Computed values

Crystal	Symmetry	System	lab value	Functional	Remark	Formation enthalpy [eV/atom]
hexagonal Mg₃La₃CoPd₂	P6̄2m	-	-	PET-OMat-S (machine-learned potential)	-	-0.45
LaZn2GaAl	Imm2	-	-	r2SCAN	-	-0.55
orthorhombic Hf₂Zn₃Al₃	Pmmm	-	Hf2Zn3Al3 (alloy, Pm-3m): formation enthalpy -360.8 kJ/mol (300 K, direct drop calorimetry)	PBEsol	-	-0.38
trigonal Fe₅Sn	P3̄m1	-	-	PET-OMat-S (machine-learned potential)	-	0.05
orthorhombic TaCoSi	Pnma	-	-	GAM	-	-1.01
ordered HfS₀.₅Se₁.₅	-	2D sheet	-	r2SCAN	-	-1.61
tetragonal Ba₂Pt₂Pd₂Sb₃	I4̄m2	-	-	vdW-DF2	-	-0.77
rhombohedral TaWZr₂C₄	R3̄m	-	-	LDA	doubtful: it includes the strain energy of another functional's geometry	-0.72
rhombohedral PbZnTe₂	R3̄m	-	-	SevenNet-0 (machine-learned potential)	-	-0.32
trigonal Cu₃Pb₃Se₅Te	P3m1	-	-	SevenNet-l3i5 (machine-learned potential)	-	-0.21
orthorhombic InGa₃PBi₃	Pmm2	-	-	SCAN+rVV10	doubtful: it includes the strain energy of another functional's geometry	-0.03
rhombohedral CoNi₂Ge₄	R3̄m	-	-	PBEsol	-	-0.25
tetragonal LuMn₂Sn₂	I4/mmm	-	-	r2SCAN	not the ground state; doubtful	-0.24
CaIn2As	P4/mmm	-	-	LAK	-	-0.41
Al2Si4S11	P-1	-	-	r²SCAN+D4	doubtful: it includes the strain energy of another functional's geometry	-0.80
tetragonal Mn₆CoAl	P4/mmm	-	-	SevenNet-l3i5 (machine-learned potential)	-	-0.07
rhombohedral TaNb₅P₆	R3	-	-	rev-vdW-DF2	doubtful: it includes the strain energy of another functional's geometry	-0.17
tetragonal ZrCo₄Al₅	P4/mmm	-	-	MACE-MPA-0 (machine-learned potential)	-	-0.57
C15 ZrZn₂	-	-	formation enthalpy -148 kJ/mol (298 K)	BLYP	doubtful: it includes the strain energy of another functional's geometry	-0.30
hexagonal Au₅Ag	P6̄2m	-	-	PET-OMat-S (machine-learned potential)	-	-0.04
PbSrPBr	R3m	-	-	r2SCAN	-	-1.33
monoclinic PbMoSe₃Te	Pm	-	-	HSE06	doubtful: it includes the strain energy of another functional's geometry	-0.13
tetragonal WRu₅Si₄	P4/mmm	-	-	HSE06	-	-0.70
Sb2PBi	I-42d	-	-	LDA	doubtful: it includes the strain energy of another functional's geometry	0.21